[DFT (r2SCAN)] Ca4F4SSe (C2/m): lattice constant a = 14.82 Å, lattice constant b = 3.959 Å, lattice constant c = 6.861 Å, density = 3.232 g/cm³, mean distance to the nearest neighbour = 2.432 Å, β of the conventional cell = 117.6 °
[r²SCAN+D3(BJ)] F8MgNbO2V (Cm), [100] axis strained uniaxially by +2.4%: lattice constant a = 8.922 Å, lattice constant b = 6.531 Å, density = 3.022 g/cm³, mean distance to the nearest neighbour = 1.816 Å, shortest distance from F to its first shell of neighbours = 1.824 Å, longest distance from F to its first shell of neighbours = 2.007 Å
[r²SCAN+D3(BJ)] MoNbSe3Te (P3m1), ε_biax = -1% in the (0001) plane: lattice constant a = 3.406 Å, lattice constant c = 13.16 Å, density = 6.946 g/cm³, mean distance to the nearest neighbour = 2.588 Å, shortest distance from Mo to its first shell of neighbours = 2.533 Å, longest distance from Mo to its first shell of neighbours = 2.708 Å
[r²SCAN+D3(BJ)] As2BiSb (R3m), [1-100] axis strained uniaxially by -1%: lattice constant a = 3.988 Å, lattice constant c = 24.18 Å, density = 7.139 g/cm³, mean distance to the nearest neighbour = 2.733 Å, shortest distance from As to its first shell of neighbours = 2.701 Å, longest distance from As to its first shell of neighbours = 2.772 Å
[DFT (r2SCAN)] VO (R-3m): lattice constant a = 2.648 Å, lattice constant c = 8.657 Å, density = 6.344 g/cm³, mean distance to the nearest neighbour = 2.102 Å; vs observed: VO (Fm-3m): density 5.6 g/cm³
[DFT (r2SCAN)] cubic cadmium(II) telluride: lattice constant a = 6.558 Å, density = 5.654 g/cm³, mean distance to the nearest neighbour = 2.839 Å, mean distance from Cd to its 4 nearest neighbours = 2.839 Å; vs observed: a = 6.481 Å (zincblende, 298 K), density 5.85 g/cm³ (polycrystal, hot-pressed)
[DFT (PBEsol)] Pb4SSe2Te (P4mm): lattice constant a = 4.342 Å, lattice constant c = 12.42 Å, density = 8.127 g/cm³, mean distance to the nearest neighbour = 2.943 Å
[DFT (r2SCAN)] Mo5Ta (Cmmm), ε_biax = +1% in the (001) plane: lattice constant a = 4.528 Å, lattice constant b = 9.617 Å, lattice constant c = 4.450 Å, density = 11.32 g/cm³, mean distance to the nearest neighbour = 2.731 Å, shortest distance from Mo to its first shell of neighbours = 2.719 Å
[DFT (r2SCAN)] Pb5S2Se2Te (R3m): lattice constant a = 4.361 Å, lattice constant c = 53.36 Å, density = 7.854 g/cm³, mean distance to the nearest neighbour = 3.059 Å
[DFT (r2SCAN)] niobium disilicide (Cmcm): lattice constant a = 3.542 Å, lattice constant b = 14.26 Å, lattice constant c = 3.568 Å, density = 5.496 g/cm³, mean distance to the nearest neighbour = 2.516 Å; vs observed: NbSi2 (C40, P6222): density 5.66 g/cm³
[DFT (r2SCAN)] HgSc2SeTe3 (P1): lattice constant a = 6.216 Å, lattice constant b = 6.342 Å, lattice constant c = 7.684 Å, density = 5.034 g/cm³, mean distance to the nearest neighbour = 2.698 Å
[DFT (r2SCAN)] nickel monoboride (I41/amd): lattice constant a = 2.938 Å, lattice constant c = 14.66 Å, density = 7.295 g/cm³, mean distance to the nearest neighbour = 1.931 Å; vs observed: NiB (CrB type, Cmcm): density 7.13 g/cm³
[DFT (r2SCAN)] CaMg5P4 (P-3m1), ε_biax = +0.8% in the (0001) plane: lattice constant a = 4.221 Å, lattice constant c = 13.43 Å, density = 2.288 g/cm³, mean distance to the nearest neighbour = 2.632 Å, shortest distance from Ca to its first shell of neighbours = 3.010 Å, longest distance from Ca to its first shell of neighbours = 3.010 Å
[DFT (r2SCAN)] AgSi3Sr (I4mm), ε_biax = -1.2% in the (110) plane: lattice constant a = 4.387 Å, lattice constant c = 10.13 Å, density = 4.769 g/cm³, mean distance to the nearest neighbour = 2.671 Å, shortest distance from Ag to its first shell of neighbours = 2.535 Å, longest distance from Ag to its first shell of neighbours = 2.557 Å
[DFT (r2SCAN)] TiWGe2Si2 (F222): lattice constant a = 4.740 Å, lattice constant b = 8.555 Å, lattice constant c = 8.634 Å, density = 8.216 g/cm³, mean distance to the nearest neighbour = 2.539 Å, mean distance from W to its 10 nearest neighbours = 2.718 Å
[DFT (r2SCAN)] Hg3PbS4 (I-42m): lattice constant a = 6.108 Å, lattice constant c = 12.08 Å, density = 6.908 g/cm³, mean distance to the nearest neighbour = 2.604 Å, mean distance from Hg to its 4 nearest neighbours = 2.576 Å
[r²SCAN+rVV10] HfTi4S10 (C2/m), -1.6% biaxial strain in the (001) plane: lattice constant a = 20.99 Å, lattice constant b = 3.408 Å, lattice constant c = 8.454 Å, density = 3.901 g/cm³, mean distance to the nearest neighbour = 2.424 Å, shortest distance from S to its first shell of neighbours = 2.405 Å
[DFT (r2SCAN)] GePdTi (P-62m), ε_biax = +3.6% in the (0001) plane: lattice constant a = 6.830 Å, lattice constant c = 3.531 Å, density = 7.923 g/cm³, mean distance to the nearest neighbour = 2.596 Å, shortest distance from Ge to its first shell of neighbours = 2.529 Å, longest distance from Ge to its first shell of neighbours = 2.765 Å; vs observed: unstrained GePdTi (P-62m): a = 6.603, c = 3.7 Å (X-ray diffraction)
[DFT (r2SCAN)] Hg6SSe4Te (Cm): lattice constant a = 22.79 Å, lattice constant b = 4.389 Å, lattice constant c = 7.596 Å, density = 7.780 g/cm³, mean distance to the nearest neighbour = 2.644 Å, β of the conventional cell = 109.4 °
[DFT (r2SCAN)] CdCu2HfSe2Te2 (Fmm2): lattice constant a = 8.518 Å, lattice constant b = 8.576 Å, lattice constant c = 11.86 Å, density = 6.372 g/cm³, mean distance to the nearest neighbour = 2.526 Å, shortest distance from Hf to its first shell of neighbours = 2.536 Å
[r²SCAN+D3(BJ)] AsBiSe3 (R3m), at 3 gigapascals: lattice constant a = 3.900 Å, lattice constant c = 27.55 Å, density = 7.151 g/cm³, mean distance to the nearest neighbour = 2.734 Å
[DFT (r2SCAN)] Ag2BiAsO6 (C2): lattice constant a = 5.380 Å, lattice constant b = 9.152 Å, lattice constant c = 6.172 Å, density = 7.200 g/cm³, mean distance to the nearest neighbour = 1.974 Å, β of the conventional cell = 115.3 °
[DFT (PBEsol)] CuMoRh (Imm2): lattice constant a = 2.708 Å, lattice constant b = 3.757 Å, lattice constant c = 7.886 Å, density = 10.86 g/cm³, mean distance to the nearest neighbour = 2.620 Å
[DFT (r2SCAN)] Al2AsSb (P-4m2), ε_biax = +1.2% in the (001) plane: lattice constant a = 4.242 Å, lattice constant c = 5.868 Å, density = 3.941 g/cm³, mean distance to the nearest neighbour = 2.548 Å, shortest distance from Sb to its first shell of neighbours = 2.645 Å, longest distance from Sb to its first shell of neighbours = 2.645 Å